When Zr27O49 (P3m1) (-0.8% biaxial strain in the (11-20) plane) is calculated with r2SCAN, the a-axis lattice constant is 3.564 Å, the unit cell dimension c is 78.95 Å, the theoretical density is 6.158 g/cm3, the mean nearest-neighbour distance is 2.164 Å, the shortest bond length from O to its first coordination sphere is 2.074 Å and the maximum distance from O to its first-shell neighbors is 2.593 Å.
When thallium aluminum tungsten oxide (TlAlW2O8) (P-3m1) is calculated with PBEsol (remark: doubtful: two programs disagree under PBEsol), the extinction coefficient at 193 nm is 1.023.
We ran PBEsol on Co5Ir intermetallic (P4/mmm) and found that its electronic DOS in a window of about ±0.2 eV centered on the Fermi energy is 1.302 states/eV per atom, its spin polarization P close to the Fermi level is -39.68 % and its maximum site-projected spin moment is 1.661 Bohr magnetons.
We ran LDA on BaHfSb2O8 (C2/m) (-1.5% biaxial strain in the (001) plane) and found that its electron band mass is 0.45 m₀.
We ran PBEsol on Fe3Au5 intermetallic (P2/m) (remark: not the ground state) and found that its calculated VBM–CBM gap is 0.00 eV.
We ran MACE-MPA-0 (machine-learned potential) on Fe4Mn8In3Ga intermetallic (Pm-3m) and found that its cell volume per atom is 14.2 Å^3/atom.
We ran PBEsol on strontium scandium niobium oxide (Sr2ScNbO6) (Fm-3m) and found that its calculated VBM–CBM gap is 2.77 eV.
We ran r2SCAN+rVV10 on FeSnPb intermetallic (Ima2) (spins alternating (100) planes) and found that its electronic DOS in a window of about ±0.4 eV centered on the Fermi energy is 0.796 states/eV per atom and its maximum site-projected spin moment is 2.696 Bohr magnetons.
When LiHTe (Pmc21) is calculated with PBEsol, the cell volume per atom is 22.3 Å^3/atom.
We ran PBEsol on chalcopyrite CuInTe2 and found that its cell volume per atom is 29.6 Å^3/atom. As measured, CuInTe2 (I-42d) has a volume of 29.33 Å³/atom (diffraction).
We ran MACE-MPA-0 (machine-learned potential) on Cu2STe (I-42d) and found that its frequency of the lowest Γ-point optical mode (negative values denote imaginary frequencies) is 61.21 cm⁻¹.
When RbSnBi intermetallic (P63mc) is calculated with LDA (remark: without LO-TO splitting), the highest optical phonon frequency at Γ is 152 cm⁻¹.
We ran PBEsol on Fe6BSi2 (P-62m) (+3% biaxial strain in the (0001) plane) and found that its cell volume per atom is 10.6 Å^3/atom.
When niobium sulfide (NbS3) (Cmcm) is calculated with r2SCAN+D3(BJ), the cell volume per atom is 18.2 Å^3/atom.
We ran PBEsol on Co2BiAsS2 (P21) (remark: doubtful: the gap is so narrow that the bands may be inverted) and found that its electron band mass is 2.37 m₀.
We ran HSE06 on anti-ThCr2Si2-type Gd2BiO2 (+2% biaxial strain in the (001) plane) and found that its total magnetic moment per atom is 2.80 μB per atom.
We ran r2SCAN on V2Mn3Au (P63/mmc) (on the lattice of Nb2Mn3Au) and found that its electronic DOS in a window of about ±0.4 eV centered on the Fermi energy is 1.169 states/eV per atom, its modulus of rigidity (Hill average) is 62.06 GPa, its Hill-averaged Young's modulus is 163.7 GPa, its C11 is 238.2 GPa, its C12 is 97.22 GPa and its C13 is 113.1 GPa.
When Co3Al4 intermetallic (I4/mmm) is calculated with PBEsol, the total magnetic moment per atom is 0.33 μB per atom.
When Sc2CrNi9 intermetallic (P4/mmm) (+0.5% uniaxial strain along [001]) is calculated with r2SCAN, the total magnetic moment per atom is 0.08 μB per atom.
We ran HSE06 on Cs2MgMnAg2S4 (C222) and found that its maximum site-projected spin moment is 4.442 Bohr magnetons and its median ħω of optical transitions is 7.154 eV.
When Mg3La2LuN3O3 (C2/m) is calculated with HSE06, the enthalpy of formation is -1.96 eV atom⁻¹.
When Ga5AsSb4 (I-4) (on the lattice of In5AsSb4) is calculated with r2SCAN, the mean nearest-neighbour distance is 2.742 Å and the average of the 4 shortest interatomic distances from the Ga site is 2.802 Å.
When Zn6S4SeTe (P3m1) is calculated with PBEsol, the calculated VBM–CBM gap is 0.22 eV.
We ran PBEsol on RbMg4Bi3 intermetallic (P4/mmm) and found that its calculated VBM–CBM gap is 0.44 eV.
We ran r2SCAN on potassium palladium copper chloride (K2PdCu2Cl8) (C2/m) and found that its maximum site-projected spin moment is 0.558 Bohr magnetons.
When sodium aluminum gallium fluoride (Na4AlGaF10) (C2/m) (+5.4% shear strain between [100] and [010]) is calculated with HSE06, the calculated VBM–CBM gap is 8.15 eV.
When Nb3Ta2Mo4 intermetallic (P-3m1) is calculated with optB86b-vdW, the calculated VBM–CBM gap is 0.00 eV.
When GaAl5As4Sb2 (P3m1) (+3.6% shear strain between [0001] and [1-100]) is calculated with PBEsol, the strain-induced change in total energy is 2.722 meV atom⁻¹ and the shear stress component is 0.973 GPa.
We ran r2SCAN on double perovskite Cs2KAgF6 and found that its enthalpy of formation is -2.32 eV atom⁻¹.
When perovskite KZnF3 (+2.4% biaxial strain in the (110) plane) is calculated with r2SCAN, the electron band mass is 0.46 m₀.
We ran HSE06 on Ti4S6SeTe (P3m1) and found that its electronic DOS in a window of about ±0.4 eV centered on the Fermi energy is 0.207 states/eV per atom.
When TiNb2 intermetallic (P63/mmc) is calculated with HSE06, the cell volume per atom is 18.3 Å^3/atom.